Computed values

Crystal & Space group & System & Method & Remark & Result & measured \\
\hline
silver bismuth gallium selenide Ag$_2$BiGaSe$_4$ & P1 & Cm-ordered & PET-MAD-S 1.6 (machine-learned potential) & - & volume per atom 22.7 Å3/atom & - \\
Rh-Co-Al compound RhCo$_3$Al$_4$ & P4/mmm & - & vdW-DF3-opt1 & - & electronic density of states near the Fermi level (within about 0.2 eV) 0.495 states/eV per atom & - \\
C$_{10}$H$_{10}$Au$_2$Cl$_2$N$_2$Se$_2$ & P$\bar{1}$ & - & r2SCAN+D3(BJ) & - & hole conductivity effective mass (directional harmonic mean) 3.345 mₑ & - \\
wurtzite InAs & - & under uniaxial strain of +2% in the [0001] direction & LDA & - & volume per atom 28.1 Å3/atom & unstrained InAs (F-43m): volume 27.79 Å³/atom (diffraction) \\
Ti6Cd2C & Fm-3m & - & BEEF-vdW & - & magnetic moment 0.20 μB per atom & - \\
copper oxide Cu$_4$O$_3$ & I4$_1$/amd & under uniaxial strain of +0.75% in the [100] direction & r2SCAN & - & lattice constant c 9.812 Å; density 6.030 g/cm3; average nearest-neighbor distance 1.860 Å; minimum distance from Cu to its nearest neighbors 1.826 Å; longest Cu bond length in the first coordination shell 1.985 Å; average transverse strain -0.185 % & unstrained Cu4O3 (paramelaconite, I41/amd): a = 5.837, c = 9.932 Å; unstrained Cu4O3 (paramelaconite, tetragonal, I41/amd): density 6.04 g/cm³ \\
Mn-Co-Zn-In compound Mn$_4$Co$_8$ZnIn$_3$ & Pm$\bar{3}$m & (110) in-plane biaxial strain of -1% & HSE06 & - & calculated bandgap energy 0.00 eV & - \\
Mo2RhCo5 & Amm2 & - & HSE06 & - & magnetic moment 0.93 μB per atom & - \\
Zn-Pd-Sn-Pb compound Zn$_4$Pd$_6$SnPb & C2/m & - & r2SCAN & - & mean distance d$_{avg}$ of the 14 nearest atoms from the Zn site 2.894 Å & - \\
Mn-Fe-Pt-Pd compound MnFe$_5$PtPd & Amm2 & - & PBEsol+DMFT & - & calculated bandgap energy 0.00 eV & - \\
C$_5$H$_{12}$N$_2$S & P2$_1$/c & - & LDA & - & volume per atom 7.9 Å3/atom & volume 9.82 Å³/atom (293 K, diffraction) \\
GaAl3N3Sb & Cm & - & MACE-MPA-0 (machine-learned potential) & doubtful: it relaxed to a cell whose proportions differ from the given one's by over 8% & heat of formation -0.68 eV atom⁻¹ & - \\
In$_6$N$_5$As & P31m & - & PBEsol & - & c$_{44}$ 38.95 GPa; Hill-averaged Poisson ratio 0.326; Vickers hardness (empirical model) 6.823 GPa; v$_L$ (polycrystal) 5.097 km/s; aggregate shear-wave velocity V$_S$ 2.590 km/s; θ$_D$ from elastic constants 335.2 K & - \\
cobalt aluminum boride Co$_3$Al$_2$B$_2$ & Cmmm & - & r2SCAN & - & volume per atom 9.6 Å3/atom & - \\
silver gallium sulfide AgGaS$_2$ & R$\bar{3}$m & shear strain of +1.5% between the [11$\bar{2}$0] and [1$\bar{1}$00] directions & HSE06 & - & calculated smallest direct gap 2.287 eV; strain energy per atom 0.472 meV atom⁻¹; shearing stress 0.490 GPa & unstrained AgGaS2 (I-42d): band gap 2.73 eV \\
manganese silver selenide MnAg$_3$Se$_4$ & I$\bar{4}$2m & FM state & EV93 & - & electronic density of states near the Fermi level (within about 0.4 eV) 0.465 states/eV per atom; spin polarization near the Fermi level 56.90 %; maximum atom-resolved spin moment 2.641 μ_B & - \\